First-principles data

BEEF-vdW predicts that HgZn₅S₃Se₃ in P3m1, trigonal has a volume per atom of 23.4 Å³/atom.
r²SCAN+SOC predicts that Ta₂Ti₂CN in P3̄m1, trigonal has a volume per atom of 13.1 Å³/atom.
Measurements on NbSiAs (P4/nmm) find a volume of 16.04 Å³/atom (diffraction). LDA predicts that NbSiAs in P4/nmm, tetragonal has a volume per atom of 15.6 Å³/atom.
HSE06 predicts that HfTiSi in P4/nmm (+2.4% uniaxial strain along [110]) has a volume per atom of 17.4 Å³/atom.
PBEsol predicts that Cs2NaLiTe2 in P-4m2 has a volume per atom of 36.7 Å³/atom.
As measured, KAuO2 (Pmmm) has a volume of 15.75 Å³/atom (diffraction). PBEsol gives potassium aurate in C2/m, monoclinic a volume per atom of 16.6 Å³/atom.
r²SCAN+D3(BJ) predicts that Rh2Zn4GeSi in P-6m2 has a volume per atom of 14.6 Å³/atom.
r²SCAN+rVV10 predicts that Pb₅S₃Se₂ in C2/m, monoclinic has a volume per atom of 27.2 Å³/atom.
PBEsol predicts that Al2PAs in Pmc21 (at 4 GPa) has a volume per atom of 20.7 Å³/atom.
r2SCAN predicts that SnZn₄Se₂Te₃ in R3m, rhombohedral (remark: doubtful: it relaxed to a cell whose proportions differ from the given one's by over 8%) has a volume per atom of 29.4 Å³/atom.
MACE-MPA-0 (machine-learned potential) predicts that Pd₄Ni in Immm, orthorhombic has a volume per atom of 14.6 Å³/atom.
LAK predicts that Al₃PSb₂ in I4̄m2, tetragonal (at 3 GPa) has a volume per atom of 25.9 Å³/atom.
r2SCAN predicts that CrFe₂Pd₂ in I4/mmm, tetragonal (at 4.5 GPa) (remark: doubtful) has a volume per atom of 13.3 Å³/atom.
r2SCAN gives PtIr₂Si₄ in R3̄m, rhombohedral (at 3 GPa) a volume per atom of 15.2 Å³/atom.
TM gives HgCd₅Se₂Te₄ in P3m1, trigonal a volume per atom of 32.4 Å³/atom.
r²SCAN+D3(BJ) gives HfTiSe2Te2 in P2/m (+2% uniaxial strain along [010]) a volume per atom of 26.7 Å³/atom.
HSE06 predicts that Zn2Mn2S3Te in Pm has a volume per atom of 22.5 Å³/atom.
r2SCAN predicts that zinc-blende magnesium selenide in F4̄3m, cubic (+1.6% biaxial strain in the (001) plane) has a volume per atom of 26.4 Å³/atom.
r²SCAN+D3(BJ) gives AcHgO₆I in P312, trigonal a volume per atom of 15.6 Å³/atom.
r2SCAN predicts that CdAl₄Sb₄S in R3m, rhombohedral has a volume per atom of 28.7 Å³/atom.
When CaSiO3 (P-1) is measured, the volume is 13.23 Å³/atom (diffraction). PBEsol gives calcium metasilicate in P2₁2₁2₁, orthorhombic a volume per atom of 13.4 Å³/atom.
PBEsol predicts that V₂Ru₂PtAu₃ in Fmmm, orthorhombic has a volume per atom of 14.7 Å³/atom.
r²SCAN+rVV10 predicts that Pb₃Ge₂S₂Se₃ in R3m, rhombohedral has a volume per atom of 25.2 Å³/atom.
LDA gives WMoRuPt in Pmmm, orthorhombic a volume per atom of 14.3 Å³/atom.
HSE06 predicts that Sr4Au4As3P in Imm2 (-0.5% biaxial strain in the (001) plane) has a volume per atom of 26.0 Å³/atom.
r²SCAN+rVV10 predicts that MoRu₄Co in R3, rhombohedral has a volume per atom of 13.2 Å³/atom.
HSE06 predicts that Al₃GaTe₄ in Pm3̄m, cubic has a volume per atom of 24.6 Å³/atom.
vdW-DF2 predicts that RuRh5 in P2/m has a volume per atom of 15.2 Å³/atom.
HSE06 predicts that ScHfSnN in P-3m1 has a volume per atom of 16.7 Å³/atom.
In the lab, unstrained MnO (Fm-3m) shows a volume of 10.98 Å³/atom (diffraction). r²SCAN+rVV10 gives manganese monoxide in Cmc2₁, orthorhombic (-1% biaxial strain in the (001) plane) a volume per atom of 12.6 Å³/atom.
r²SCAN+D3(BJ) predicts that Ca₂AuP in Fm3̄m, cubic has a volume per atom of 22.2 Å³/atom.
PBEsol+SOC predicts that Mg₃CdS₄ in P4̄m2, tetragonal has a volume per atom of 23.1 Å³/atom.